## AgBiO2 (C2/m, No. 12), (010) surface, slab thickness = 5.3 Å
HSE06 results
conduction band minimum below the vacuum level: 3.15 eV

## zincite (ZnO), (10-10) surface, slab thickness = 5.7 Å
PBEsol results
remark: doubtful: it includes the strain energy of another functional's geometry
specific surface energy: 0.85 J/m^2

## ordered W0.5Mo0.5Te2 (Pmn21, No. 31), 2D form, N = 2 layers
PBE+D3(BJ) results
average nearest-neighbour interatomic distance: 2.734 Å
thickness d from the bottommost to the topmost atom: 10.95 Å
average layer spacing d_avg: 6.801 Å

## beta-Ga2O3 (C2/m, No. 12), (100) surface, slab thickness = 12.1 Å
PW91 results
theoretical direct gap E_g,dir: 1.891 eV
lab value: bulk Ga2O3 (β, C2/m): smallest direct gap 4.9 eV (ARPES)

## NaBiO2 (C2/c, No. 15), (001) surface, slab thickness = 7.2 Å
revPBE results
theoretical band-gap energy: 1.35 eV

## vacancy-ordered double perovskite Rb2SnBr6, (111) surface, slab thickness = 6.1 Å
r2SCAN results
IP: 6.69 eV

## ordered GaSe0.625S0.375 (P3m1, No. 156), Si_Ga defect (site 5 of 8), 4.17% Si-doped
PBE+D3(BJ) results
unit-cell parameter a: 3.700 Å
lattice parameter c: 31.24 Å
mean dopant–neighbour distance over the 4 closest atoms: 2.378 Å
atomic volume change ΔΩ/Ω_0: -0.558 %

## ordered GaP0.5As0.5 (Pmc21, No. 26), (110) surface, slab thickness = 10.3 Å
PBE results
specific surface energy: 0.54 J/m^2

## Al5GaSb6 (Cm), (010) surface, 6.6 Å film
r2SCAN results
IP: 5.05 eV

## ordered Zr0.5Ti0.5O2 (P21212, No. 18), (010) surface, slab thickness = 5.1 Å
PBE results
IP: 6.69 eV

## Bi2SO5 (Aem2, No. 39), Sn_Bi defect (8-fold site), sublattice concentration 1/8
r²SCAN+D3(BJ)-ATM results
remark: doubtful: it includes the strain energy of another functional's geometry
energy of substitution: 0.64 eV

## Co3NiHfZrSi4 (P2, No. 3)
PBEsol results
theoretical band-gap energy: 0.00 eV

## KY2CuS4 (Cmcm, No. 63)
PET-OMAD-S (machine-learned potential) results
volume per atom: 22.0 Å^3/atom
lab value: volume 22.50 Å³/atom (diffraction)

## CdGa2 (P-3m1, No. 164), Al_Ga defect, sublattice concentration 1/18
PBE results
remark: doubtful
energy of substitution: 0.16 eV

## CsCl-type CsBr (Pm-3m), neutral Cs vacancy, 32-atom cell
PBE results
remark: doubtful
total spin magnetic moment of the cell: 0.407 μB
max. atomic spin moment m_s: 0.026 μB

## Mn2NiZn (P4/mmm, No. 123), (110) surface, slab thickness = 6.2 Å
PBE results
average nearest-neighbour interatomic distance: 2.509 Å
separation of the film's two opposite outermost atomic planes: 4.251 Å
shortest interatomic distance: 2.407 Å

## CoNiGe2 (Pmc21, No. 26), (010) surface, slab thickness = 5.9 Å
LDA results
N(E) within ~0.2 eV of E_F: 0.456 states/eV per atom

## YTaS6 (Pm)
PBE results
theoretical band-gap energy: 0.00 eV

## Ti4GaAlC2 (P-6m2, No. 187)
PBEsol results
unit-cell parameter a: 3.044 Å
lattice parameter c: 13.47 Å

## CsCoCl3 (P63/mmc, No. 194)
MACE-MPA-0 (machine-learned potential) results
volume per atom: 28.4 Å^3/atom
lab value: volume 27.09 Å³/atom (diffraction)

## K5Ca2P3 (I4/mmm)
PBEsol results
electron effective mass: 0.21 m0

## Nb2WCN2 (Amm2, No. 38), (010) surface, slab thickness = 7.3 Å
PBEsol results
vacuum work function: 4.21 eV

## TiW2 (Cmmm), (010) surface, 13.5 Å film
EAM (force field) results
specific surface energy: 1.84 J/m^2

## FeMo2Ni2 (C2/m, No. 12)
LAK results
remark: not the ground state; doubtful: it includes the strain energy of another functional's geometry
ΔE_f: 0.14 eV atom⁻¹

## Mg3Sc (Pm-3m), (111) surface, 5.2 Å film
r2SCAN results
remark: doubtful: it includes the strain energy of another functional's geometry
specific surface energy: 0.91 J/m^2

## WTeO6 (R-3, No. 148), Mo_W defect, (0001) biaxial strain ε_∥ = +1% (ordered-cell indexing), 1 of 4 sublattice sites
PBE results
remark: doubtful
energy of substitution: 1.00 eV

## Si3C (P-4m2)
PBEsol results
remark: doubtful: the cell and its end members may not have kept one structure
mixing energy relative to C and Si in the Fd-3m structure: 235.1 meV atom⁻¹

## CoCu (P-6m2, No. 187), (11-20) surface, slab thickness = 4.9 Å
PBE results
remark: doubtful: it includes the strain energy of another functional's geometry
specific surface energy: 2.38 J/m^2

## YNbO4 (P2/c, No. 13)
MACE-MPA-0 (machine-learned potential) results
volume per atom: 12.7 Å^3/atom
lab value: YNbO4 (C2/c): volume 12.22 Å³/atom (diffraction)

## AgAl5 (C2/m, No. 12)
PET-MAD-S 1.6 (machine-learned potential) results
volume per atom: 16.1 Å^3/atom

## Hf2TiSe6 (C2/m)
PBE+D3(BJ) results
average layer spacing d_avg: 6.013 Å

## FeTi2S2Se2 (C2/m), (001) surface, 15.7 Å film
PBEsol results
remark: doubtful
specific surface energy: 1.37 J/m^2